First-principles data

Na5(CN)(CN2)2 (I4mm) was studied in HSE06 hybrid DFT, where its calculated least direct gap equals 4.87 eV.

Within r2SCAN meta-GGA, SrRh₆As₄ (No. 139) is found to have a formation energy of -0.70 eV per atom.

fluorite-type platinum dialuminide (No. 225) was studied in r2SCAN meta-GGA, where its magnetic moment equals 0.00 μB per atom.

When OsAsS (P21/c) is measured, the band gap is 1.3 eV (powder, 300 K, optical). OsAsS (No. 43) was studied in HSE06 hybrid DFT, where its calculated band gap equals 1.55 eV.

YNb₂Si₂ (No. 127) was studied in r2SCAN meta-GGA, where its formation energy equals -0.59 eV per atom.

Within HSE06 hybrid DFT, Sc3Cl4 (P21/m) is found to have a calculated least direct gap of 0.80 eV.

Within r2SCAN+rVV10, RbCdAuS₂ (No. 54) is found to have a density of 5.73 g/cm³, an energy above competing phases of 3 meV/atom and a cohesive energy of 3.26 eV/atom.

Within r2SCAN, averaged at 300 K, LuTaO₄ (lutetium tantalate) (No. 4) is found to have a mean hole mass of 2.70 mₑ.